DFT results

BiFe$_{2}$LaO$_{6}$ (space group No. 26) | HSE06 | computed least direct gap 3.60 eV; vs experimental value: BiFe2LaO6 (orthorhombic perovskite, Pnma): band gap = 2.17 eV (ceramic, UV-Vis-NIR diffuse reflectance)
O$_{5}$Ti$_{2}$Zn$_{2}$ (space group No. 164) | r2SCAN+U | computed least direct gap 0.38 eV
Cu3Ga3Al2P2Se6 (space group I-43m) | HSE06 | computed least direct gap 2.04 eV
FeHfNiO$_{5}$ (space group No. 9) | r2SCAN+U | computed least direct gap 0.27 eV
O$_{2}$Pd (space group No. 60) | r2SCAN | computed least direct gap 0.50 eV
AlGaN$_{2}$ (space group No. 26) | r2SCANh | computed least direct gap 4.35 eV | density 4.79 g/cm³ | energy above competing phases 3 meV/atom
AgAsMn$_{3}$Te$_{2}$ (space group No. 44) | HSE06 | computed least direct gap 1.18 eV | computed band gap with spin-orbit coupling 0.91 eV
BaLaO$_{6}$V$_{2}$ (space group No. 129) | HSE06 | computed least direct gap 2.07 eV | density 6.53 g/cm³ | energy above competing phases 25 meV/atom
berlinite (AlPO4) (space group P3121) | HSE06 | computed least direct gap 7.81 eV
Cd3Se2S (space group Cc) | HSE06+D3 | computed least direct gap 1.75 eV | computed band gap with spin-orbit coupling 1.65 eV | density 5.49 g/cm³ | energy above competing phases 3 meV/atom
CsPaSe$_{3}$ (space group No. 63) | HSEsol | computed least direct gap 2.16 eV | density 6.08 g/cm³ | energy above competing phases 8 meV/atom
CuNaTe (space group No. 62) | r2SCAN+rVV10 | computed least direct gap 0.93 eV
K3AsTeS3 (space group Pnma) | HSE06 | computed least direct gap 2.72 eV | density 2.61 g/cm³ | energy above competing phases 19 meV/atom
Rb3Fe2GaO6 (space group P21) | HSE06 | computed least direct gap 4.63 eV
Ni$_{2}$O$_{5}$ZnZr (space group No. 7) | r2SCAN+U | computed least direct gap 3.19 eV
CsGeScSe$_{4}$ (space group No. 82) | HSE06 | computed least direct gap 3.25 eV
PbNiO3 (space group R3c) | HSE06 | computed least direct gap 1.34 eV | density 8.89 g/cm³ | energy above competing phases -4 meV/atom
GaN$_{5}$NaScZr$_{2}$ (space group No. 160) | HSE06 | computed least direct gap 2.13 eV | computed band gap with spin-orbit coupling 1.28 eV
BeMg$_{3}$O$_{4}$ (space group No. 36) | HSE06 | computed least direct gap 6.02 eV | density 3.43 g/cm³
MoN$_{4}$Y$_{2}$ (space group No. 14) | r2SCAN | computed least direct gap 2.13 eV
Mn$_{4}$S$_{5}$Zn (space group No. 119) | HSE06 | computed least direct gap 3.60 eV
InSbSe$_{5}$Si (space group No. 14) | r2SCAN+rVV10 | computed least direct gap 1.95 eV
Be$_{3}$N$_{2}$ (space group No. 230) | r2SCAN | computed least direct gap 3.38 eV; vs experimental value: Be3N2 (Ia-3): band gap = 3.8 eV (film, ellipsometry)
OsSb2O7 (space group Pnma) | r2SCAN+rVV10 | computed least direct gap 0.81 eV
SrZrNSF (space group Amm2) | HSE06 | computed least direct gap 2.53 eV | computed band gap with spin-orbit coupling 2.52 eV
ScGaO2 (space group R3m) | r2SCAN | computed least direct gap 1.94 eV
Cu$_{5}$O$_{4}$ (space group No. 2) | r2SCAN+U | computed least direct gap 1.17 eV
Cd$_{4}$CuO$_{5}$ (space group No. 87) | r2SCAN+U | computed least direct gap 0.17 eV
AsO$_{6}$Sc$_{3}$ (space group No. 14) | r2SCAN+rVV10 | computed least direct gap 3.99 eV
AlBe$_{2}$Ge$_{2}$N$_{5}$ (space group No. 164) | r2SCAN | computed least direct gap 1.73 eV
(N3S4)(NO3) (space group P21/c) | HSE06+D3 | computed least direct gap 2.90 eV | density 2.18 g/cm³ | energy above competing phases 645 meV/atom
Al$_{3}$As$_{2}$CuSe$_{2}$ (space group No. 115) | HSE06 | computed least direct gap 2.03 eV